DFT results

HSE gives In₃Ga₂P₂As₃ (#160) ((0001) in-plane biaxial strain of +1%, no out-of-plane cell relaxation) a calculated min. direct gap of 0.577 eV.

GGA-PBE gives CoAgZn₂ (#123) (-0.5% equibiaxial strain in (001)) an average Fermi velocity of 4.618 10⁵ m/s.

GGA-PBEsol predicts that Mg₂GeSnN₄ (#7) (-1% equibiaxial strain in (001)) has a calculated band gap Eg of 1.79 eV.

rev-vdW-DF2 predicts that tin(II) oxide (SnO) (#62) has a ρ of 5.829 g/cm³, a mean distance to the closest neighbouring atom of 2.146 Å, a unit-cell edge length a of 11.86 Å, a b of 3.380 Å, a unit cell dimension c of 3.829 Å and an average of the 3 shortest interatomic distances from the O site of 2.167 Å. In experiments on SnO (tetragonal, P4/nmm), the density is 6.45 g/cm³ (298 K).

PET-OMat-S (machine-learned potential) predicts that Li2La2PbSi2 (Cmc21) has a formation enthalpy of -0.50 eV per atom.

PET-OMat-S (machine-learned potential) gives SrPCl (#107) a formation enthalpy of -0.96 eV per atom.

r²SCANh gives half-Heusler TiPtGe (#216) (+2.4% strain applied along the [001] axis) a calculated min. direct gap of 2.431 eV.

SevenNet-0 (machine-learned potential) gives Nb2RuIrO8 (Cmmm) (-3% uniaxial strain along [010]) a ΔE vs. the undeformed cell of 9.828 meV/atom and a uniaxial stress (+ tensile, − compressive) of -9.290 GPa.

HSEsol gives a nanosheet of WMoTe₄ (remark: doubtful: this k-mesh is coarse for a metal) a work function φ of 4.69 eV.

MACE-MPA-0 (machine-learned potential) gives CdSn₂ZnO₄ (#25) (remark: doubtful: it relaxed to a cell whose proportions differ from the given one's by over 8%; without LO-TO splitting) a highest phonon wavenumber at q = 0 (without LO–TO splitting) of 515 1/cm.

WC gives gallium mononitride (GaN) ((0001) in-plane biaxial strain of +1.5%, no out-of-plane cell relaxation) a calculated band gap Eg of 1.68 eV. In experiments on unstrained GaN (wurtzite, P63mc), the band gap is 3.44 eV (300 K).

SevenNet-l3i5 (machine-learned potential) gives CaIrO3-type Ga2O3 (Cmcm) a volume of 9.7 Å^3/atom. Experiment gives Ga2O3 (C2/m) a volume of 10.44 Å³/atom (273 K, diffraction).

LDA predicts that 1T-manganese ditelluride has a volume of 22.3 Å^3/atom. In experiments on MnTe2 (Pa-3), the volume is 27.89 Å³/atom (diffraction).

GGA-PBEsol predicts that wurtzite-derived zinc silicon nitride (+0.75% strain applied along the [100] axis) has a maximum first-shell bond length around zinc of 2.049 Å and an average transverse strain of -0.181 %.

PET-OMAD-S (machine-learned potential) predicts that NiSi₃P₄ (#121) (+4.5% strain applied along the [110] axis) has a volume of 17.5 Å^3/atom. As measured, unstrained NiSi3P4 (I-42m) has a volume of 17.22 Å³/atom (diffraction).

LAK gives beta-SnSe (Cmcm) (-0.75% biaxial strain in the (010) plane) a me* of 0.21 m_e.